{"compound": "orthorhombic potassium metaniobate", "space_group": "Amm2", "system": "+1.6% (010) biaxial strain, out-of-plane dimension fixed", "method": "PET-OMat-S+D3(BJ) (machine-learned potential)", "ΔE vs. the undeformed cell [meV atom⁻¹]": 6.836, "mean biaxial stress (tension positive) [GPa]": 4.877}
{"compound": "trigonal Co2Sn2Ge", "space_group": "P-3m1", "method": "r2SCAN", "volume per atom [Å³ per atom]": 16}
{"compound": "tetragonal TiAl2Si", "space_group": "I4/mmm", "method": "HSE06", "C13 [GPa]": 47.38, "C33 [GPa]": 254.7, "C44 [GPa]": 88.63, "ν (Hill average)": 0.199, "longitudinal wave speed cL in a polycrystal [km s⁻¹]": 8.368, "transverse wave speed cT in a polycrystalline solid [km s⁻¹]": 5.133}
{"compound": "rhombohedral Sb2S2Se", "space_group": "R-3m", "method": "optB86b-vdW", "C13 [GPa]": 20.58, "C33 [GPa]": 38.65, "C44 [GPa]": 23.79, "ν (Hill average)": 0.238}
{"compound": "hexagonal disodium hexafluorotitanate", "space_group": "P-62m", "method": "BLYP", "remark": "doubtful", "hole effective mass mh* harmonically averaged over directions [m_0]": 6.006}
{"compound": "hexagonal ordered CaCuAs0.5Sb0.5", "space_group": "P-6m2", "system": "under biaxial strain of +2.4% in the (10-10) plane", "method": "r²SCAN+SOC", "volume per atom [Å³ per atom]": 22}
{"compound": "La2ZnAgGe2", "space_group": "P-6m2", "method": "HSE06", "remark": "doubtful: it includes the strain energy of another functional's geometry", "ΔEf [eV atom⁻¹]": -0.7}
{"compound": "rhombohedral B4PAs2Sb", "space_group": "R3m", "system": "under biaxial strain of +1% in the (11-20) plane", "method": "r2SCAN", "lowest zone-center optical phonon frequency (negative if imaginary) [cm⁻¹]": 94.17}
{"compound": "Ti2WRh", "space_group": "P4/mmm", "method": "OFR2", "N(E) within ~0.2 eV of EF [states/eV per atom]": 0.636, "average vF [10⁵ m/s]": 3.782}
{"compound": "ZnSiPSb", "space_group": "Cc", "system": "-0.75% biaxial strain in the (001) plane", "method": "PBEsol", "ΔE vs. the undeformed cell [meV atom⁻¹]": 0.861, "mean biaxial stress (tension positive) [GPa]": -0.828}
{"compound": "B2Al4AsSb5", "space_group": "P3m1", "method": "r2SCAN", "ρ [g/cc]": 4.575, "average distance from each atom to its closest neighbor [Å]": 2.437, "a [Å]": 4.091, "c-axis lattice parameter [Å]": 20.37, "average B-site bond length (4 nearest neighbors) [Å]": 2.420}
{"compound": "rhombohedral Sc2OSeF2", "space_group": "R-3m", "method": "r2SCAN", "ρ [g/cc]": 4.668, "average distance from each atom to its closest neighbor [Å]": 2.231, "a [Å]": 3.683, "c-axis lattice parameter [Å]": 40.50, "average distance from the Sc site to the atoms in its nearest-neighbour shell [Å]": 2.202}
{"compound": "orthorhombic Ga5BSb6", "space_group": "Pmm2", "method": "PET-OMAD-S+D3(BJ) (machine-learned potential)", "ΔEf [eV atom⁻¹]": 0.0}
{"compound": "rhombohedral Cd6ZnS7", "space_group": "R3m", "method": "PBEsol", "C13 [GPa]": 45.14, "C33 [GPa]": 104.8, "C44 [GPa]": 16.17, "ν (Hill average)": 0.364, "longitudinal wave speed cL in a polycrystal [km s⁻¹]": 4.284, "transverse wave speed cT in a polycrystalline solid [km s⁻¹]": 1.978}
{"compound": "Ta3TiW2C3", "space_group": "P3m1", "method": "PBEsol", "N(E) within ~0.2 eV of EF [states/eV per atom]": 0.493}
{"compound": "tetragonal TiNiCuSi2", "space_group": "I-4m2", "method": "HSE06", "N(E) within ~0.2 eV of EF [states/eV per atom]": 0.285, "polycrystalline shear modulus in the Voigt-Reuss-Hill approximation [GPa]": 69.30, "Young's modulus (Voigt–Reuss–Hill average) [GPa]": 182.8, "C11 [GPa]": 210.4, "C12 [GPa]": 140.5, "C13 [GPa]": 132.4}
{"compound": "rhombohedral NaBrCl2", "space_group": "R-3m", "method": "LDA (VWN)", "hole effective mass mh* harmonically averaged over directions [m_0]": 1.530}
{"compound": "rhombohedral Sn4MgSe2Te3", "space_group": "R3m", "method": "r2SCAN", "volume per atom [Å³ per atom]": 30}
{"compound": "InScO3", "space_group": "R3c", "system": "on the lattice of YScO3", "method": "r2SCAN", "computed band gap [eV]": 3.1}
{"compound": "monoclinic ordered In0.8Al0.2As0.4Sb0.6", "space_group": "Cm", "method": "PBEsol", "transverse wave speed cT in a polycrystalline solid [km s⁻¹]": 2.110, "Debye temperature (elastic) [K]": 223.8}
{"compound": "monoclinic distrontium stannate", "space_group": "P2_1/m", "system": "in the Sr2GeO4 lattice", "method": "DD-r²SCANH", "computed minimum vertical band gap [eV]": 5.941, "lab value": "unstrained Sr2SnO4 (Cmce): optical gap 4.6 eV (roughly, at an unstated temperature, by optical absorption)"}
{"compound": "orthorhombic CaPbTi2O6", "space_group": "Amm2", "method": "PET-OMAD-S (machine-learned potential)", "B0 [GPa]": 82}
{"compound": "monoclinic ordered CuInTe1.5S0.5", "space_group": "C2", "method": "optB88-vdW", "remark": "doubtful: it includes the strain energy of another functional's geometry", "ΔEf [eV atom⁻¹]": -0.3}
{"compound": "InBiS4", "space_group": "P2/c", "method": "r2SCAN", "lowest zone-center optical phonon frequency (negative if imaginary) [cm⁻¹]": -60.58}